- MoVS3Te in P3m1, +2.4% biaxial strain in the (0001) plane, other dimensions held: PBE+D3(BJ) (remark: doubtful: the average over energy may be far from the value at the Fermi level itself, and can even change the other way) density of states within about 0.2 eV of the Fermi energy 0.398 states/eV per atom, near-E_F spin polarization -59.93 %
- ZrNbO₄ in P4̄m2, No. 115: TPSS density of states within about 0.2 eV of the Fermi energy 0.648 states/eV per atom
- MoPBr in P-6m2: PBE+D3(BJ) density of states within about 0.2 eV of the Fermi energy 0.894 states/eV per atom
- Li₂AuAgZn₂ in P6̄m2, No. 187: rSCAN density of states within about 0.2 eV of the Fermi energy 0.311 states/eV per atom
- Ta2NbTe6 in Cm, +1.5% biaxial strain in the (100) plane, other dimensions held: PBE+D3(BJ) density of states within about 0.2 eV of the Fermi energy 0.397 states/eV per atom, strain energy E_s 4.051 meV/atom, average in-plane stress (tensile positive) 1.698 GPa
- RuAsN in Pmn2₁, No. 31: PBEsol (remark: doubtful) density of states within about 0.2 eV of the Fermi energy 0.107 states/eV per atom
- W₇Ta in C2/m, No. 12: RPBE density of states within about 0.2 eV of the Fermi energy 0.390 states/eV per atom
- Sn₂Ge₅Si in R3m, No. 160, -3% biaxial strain in the (0001) plane, other dimensions held: PBEsol density of states within about 0.2 eV of the Fermi energy 0.200 states/eV per atom
- Hf₂SSeTe₂ in P3m1, No. 156: rev-vdW-DF2 density of states within about 0.2 eV of the Fermi energy 0.199 states/eV per atom
- CuC6 in P6/mmm: PBEsol density of states within about 0.2 eV of the Fermi energy 0.237 states/eV per atom
- Ti₂TaAl₃ in Pmmm, No. 47: revTPSS density of states within about 0.2 eV of the Fermi energy 0.623 states/eV per atom
- fcc Ni: PBE density of states within about 0.2 eV of the Fermi energy 1.694 states/eV per atom, mean Fermi speed 2.796 10⁵ m/s, near-E_F spin polarization -79.91 %, largest single-site spin moment (m_max) 0.669 Bohr magnetons [expt.: ordered moment 0.62 μB (for Ni, neutron scattering)]
- CoPtNi in P3m1, No. 156, +1.5% uniaxial strain along [11-20]: PBEsol density of states within about 0.2 eV of the Fermi energy 1.177 states/eV per atom, mean Fermi speed 3.243 10⁵ m/s, near-E_F spin polarization -70.28 %, largest single-site spin moment (m_max) 1.805 Bohr magnetons, strain energy E_s 2.711 meV/atom, longitudinal stress in uniaxial tension (+) or compression (−) 4.529 GPa
- ZrTiSi4 in Amm2, +1% biaxial strain in the (001) plane: PBEsol density of states within about 0.2 eV of the Fermi energy 0.244 states/eV per atom, strain energy E_s 2.923 meV/atom, average in-plane stress (tensile positive) 3.137 GPa
- hcp Al in P6₃/mmc, No. 194: LDA density of states within about 0.2 eV of the Fermi energy 0.431 states/eV per atom, mean Fermi speed 14.71 10⁵ m/s
- Ge₅Si₂C in P3m1, No. 156: PBE (remark: doubtful) density of states within about 0.2 eV of the Fermi energy 0.062 states/eV per atom